EuCsS2 [No. 194]; HSE06; net magnetic moment μ 1.50 μ_B/atom
CuKCs2F6 double perovskite, biaxially strained by -2.4% in the (111) plane, cell otherwise fixed; AK13; net magnetic moment μ 0.20 μ_B/atom
Au4MnSc [No. 123]; rVV10; net magnetic moment μ 0.63 μ_B/atom
CuCeOS [No. 129]; PBEsol; net magnetic moment μ 0.24 μ_B/atom
Ba2MnO2Cl2 [I4/mmm], on the lattice of Sr2MnO2Cl2; LDA+U; net magnetic moment μ 0.71 μ_B/atom
MnNiLaGe2 [No. 22]; LDA; net magnetic moment μ 0.60 μ_B/atom
BiOsBa2O6 [No. 148]; AM05 (remark: not the ground state); net magnetic moment μ 0.30 μ_B/atom
antiperovskite InCe3N; PBEsol; net magnetic moment μ 0.40 μ_B/atom
fct iron platinum; WC; net magnetic moment μ 1.59 μ_B/atom; vs experiment: net moment 1.7 μB/atom
Rh3NiMn2Sc2 [No. 69]; r2SCAN; net magnetic moment μ 1.17 μ_B/atom
Ti3Zn2Cd [Cmmm]; r2SCAN; net magnetic moment μ 0.49 μ_B/atom
iron(II) diphosphate [No. 12]; rMS-RPBEl; net magnetic moment μ 0.73 μ_B/atom
FeMnBaP2 [No. 119]; r2SCAN (remark: doubtful: the cells may be in different spin or electronic states, so their differences needn't come from the stated change); net magnetic moment μ 0.20 μ_B/atom
IrMnYGe2 [No. 22]; r2SCAN+rVV10; net magnetic moment μ 0.70 μ_B/atom
VFeCoIn [F-43m]; TASK (remark: not the ground state; doubtful); net magnetic moment μ 0.54 μ_B/atom
elemental rhodium [No. 229]; r2SCAN; net magnetic moment μ 0.76 μ_B/atom
GaMn [No. 221]; WC; net magnetic moment μ 0.90 μ_B/atom
VInAsF6 [P3], on the lattice of VInSbF6; TASK; net magnetic moment μ 0.33 μ_B/atom
RuPdF6 [No. 148], biaxially strained by +1% in the (0001) plane; r2SCAN (remark: doubtful: two programs disagree under PBEsol); net magnetic moment μ 0.00 μ_B/atom
VMgI4 [No. 166]; r2SCAN+D3(BJ); net magnetic moment μ 0.50 μ_B/atom
MnPt [No. 123], biaxially strained by +2.25% in the (110) plane; optB88-vdW; net magnetic moment μ 0.00 μ_B/atom
NiNa2O2 [No. 164]; PBEsol+U; net magnetic moment μ 0.38 μ_B/atom
VRbBr3 [No. 194]; PBEsol (remark: not the ground state); net magnetic moment μ 0.60 μ_B/atom
rhombohedral bismuth iron oxide; LDA+U; net magnetic moment μ 0.00 μ_B/atom; vs experiment: BiFeO3 (perovskite): saturation moment per atom 0.01 μB (in a saturating field, 5 K, weak ferromagnetism of canted antiferromagnet, epitaxial film, SQUID magnetometry)